DFT results

Q: What does PBEsol give for SrMg5Pd2 (Immm)?
A: The volume is 23 Å³ per atom.

Q: What does r2SCAN+rVV10 give for GaSb₃STe₅ (R3m)?
A: The density is 6.174 g/cm³, the mean distance to the nearest neighbour is 2.894 Å, the lattice constant a is 4.148 Å, the lattice constant c is 59.82 Å and the mean distance from the Ga site to its 6 nearest neighbours is 2.878 Å.

Task: estimate the r2SCAN result for MgHg₂S₃ (Immm) (on the lattice of MgCd2S3).
Answer: mean distance to the nearest neighbour 2.648 Å and mean distance from the Hg site to its 6 nearest neighbours 2.722 Å

Task: estimate the r2SCAN+SOC result for Cs₃AuBr₂ (Immm).
Answer: theoretical band gap 3.5 eV

Task: estimate the PBEsol result for BaMg2Au2 (I4/mmm).
Answer: elastic constant C33 76.68 GPa, elastic constant C44 22.13 GPa, Poisson's ratio (Hill average) 0.341, longitudinal speed of sound in a polycrystal 3.131 km/s, transverse speed of sound in a polycrystal 1.540 km/s and elastic Debye temperature 177.3 K

Task: estimate the AM05 result for NaLi₃HfS₄ (P-43m).
Answer: highest zone-centre vibration of the computed cell 427.1 cm⁻¹, Poisson's ratio (Hill average) 0.313, longitudinal speed of sound in a polycrystal 3.543 km/s, transverse speed of sound in a polycrystal 1.848 km/s and elastic Debye temperature 211.7 K

Q: What does WC give for Sc₂S (P-3m1) (+3.6% uniaxial strain along [1-100], other dimensions held)?
A: The lowest optical phonon at the zone centre (negative if imaginary) is 167.4 cm⁻¹.

Task: estimate the PBEsol result for ScIn6GaN8 (P3m1) (remark: doubtful: the gap is so narrow that the bands may be inverted).
Answer: hole mass (harmonic mean over directions) 0.189 m_e

Task: estimate the PBEsol result for Ti₄Cr (I4/m) (+1.5% biaxial strain in the (001) plane).
Answer: density of states within about 0.2 eV of the Fermi level 1.441 states/eV per atom, energy relative to the unstrained cell 4.522 meV/atom and mean in-plane stress, positive in tension 3.007 GPa

Task: estimate the LDA result for zinc-blende BeSe (F-43m) (+1% biaxial strain in the (001) plane).
Answer: theoretical band gap 2.3 eV
Experiment gives unstrained BeSe (F-43m) a band gap of 4.0 eV.

Q: What does PBEsol give for SrAg₂Al₃ (P6/mmm)?
A: The lowest optical phonon at the zone centre (negative if imaginary) is 97.76 cm⁻¹, the resistivity from phonons at 300 K (in the basal plane) is 13.48 μΩ cm, the resistivity from phonons at 300 K (along c) is 8.739 μΩ cm, the electron-phonon coupling constant λ is 0.299 and the electrons' mean free path at 300 K is 15.12 nm.

Q: What does PBEsol give for K₂SnHfSe₄ (P2/m) (+1.12% shear strain between [100] and [010])?
A: The energy relative to the unstrained cell is 0.333 meV/atom and the shear stress is 0.348 GPa.

Q: What does SevenNet-0 (machine-learned potential) give for Mn₂PtGe (P4/mmm)?
A: The elastic constant C11 is 154.7 GPa, the elastic constant C12 is 71.25 GPa, the elastic constant C13 is 131.0 GPa, the elastic constant C33 is 201.5 GPa and the elastic constant C44 is 41.85 GPa.

Task: estimate the HSE06 result for magnesium silicide (Mg₂Si) (Fm-3m) (+2.4% uniaxial strain along [001], other dimensions held) (remark: without LO-TO splitting).
Answer: top optical phonon 270 cm⁻¹
In the lab, unstrained Mg2Si (Fm-3m) shows a highest zone-centre phonon of 267 cm⁻¹ (at 300 K).

Q: What does PBEsol give for K2RuO2Cl4 (I4/mmm)?
A: The volume is 23 Å³ per atom.

Task: estimate the PET-MAD-S 1.6 (machine-learned potential) result for Sr₂Au₄ZnAgAl₄ (C2/m) (at 2 GPa) (remark: without LO-TO splitting).
Answer: top optical phonon 306 cm⁻¹

Q: What does EAM (force field) give for Ti5Al2 (C2/m) (at 12 GPa) (remark: doubtful: it relaxed to a cell whose proportions differ from the given one's by over 8%)?
A: The lowest optical phonon at the zone centre (negative if imaginary) is 157.9 cm⁻¹.

Q: What does PET-MAD-S 1.6 (machine-learned potential) give for Nb₆MoRh (Cmmm)?
A: The energy of formation is -0.2 eV per atom.

Q: What does EAM (force field) give for TaPt₈ (I4/mmm) (+1.6% uniaxial strain along [100])?
A: The lowest optical phonon at the zone centre (negative if imaginary) is 71.80 cm⁻¹.

Task: estimate the HSE06 result for CuInSn (Ima2).
Answer: density of states within about 0.2 eV of the Fermi level 0.322 states/eV per atom

Q: What does DD-r2SCANH give for MgSnTeO₆ (P312)?
A: The theoretical band gap is 5.6 eV.

Q: What does rVV10 give for Pt₃SeS₃Te₂ (P3m1) (-2.4% biaxial strain in the (0001) plane)?
A: The volume is 21 Å³ per atom.

Q: What does r2SCAN give for ordered GeS₀.₄Se₀.₆ (R-3m)?
A: The density is 5.216 g/cm³, the mean distance to the nearest neighbour is 2.758 Å, the lattice constant a is 3.912 Å, the lattice constant c is 47.87 Å and the mean distance from the Ge site to its 6 nearest neighbours is 2.766 Å.

Q: What does HSE12s give for ZrTi₂SnS₈ (P2/m) (+1.5% biaxial strain in the (001) plane, other dimensions held)?
A: The theoretical smallest direct gap is 1.313 eV.

Q: What does optPBE-vdW give for Ga2Te2BrI (Cm)?
A: The lowest optical phonon at the zone centre (negative if imaginary) is 30.85 cm⁻¹.

Q: What does PBEsol give for InAlN2 (P3m1)?
A: The lattice constant a is 3.304 Å, the lattice constant c is 5.442 Å, the density is 5.481 g/cm³ and the mean distance to the nearest neighbour is 1.953 Å.

Q: What does LDA give for dititanium carbide (Ti₂C) (Cmcm)?
A: The volume is 12 Å³ per atom.

Task: estimate the LDA result for Co2AlSi (Fm-3m) (-0.8% biaxial strain in the (110) plane).
Answer: density of states within about 0.2 eV of the Fermi level 0.607 states/eV per atom, mean Fermi velocity 3.390 10⁵ m/s, spin polarisation near the Fermi level 0.92 %, largest spin moment on one atom 0.444 μB, energy relative to the unstrained cell 1.933 meV/atom and mean in-plane stress, positive in tension -3.607 GPa

Task: estimate the HSE06 result for Na₂Fe₂OTe₂ (I4/mmm) (on the lattice of Na2Fe2OSe2).
Answer: net moment 1.1 μB per atom

Q: What does revTPSS give for GaB2P2Sb (P3m1)?
A: The volume is 17 Å³ per atom.

Q: What does HISS give for Zr₂O (P-3m1)?
A: The density of states within about 0.2 eV of the Fermi level is 0.215 states/eV per atom and the mean Fermi velocity is 7.428 10⁵ m/s.

Q: What does PBEsol give for LaBiAl₂O₆ (R3)?
A: The mean electron mass is 0.35 electron masses.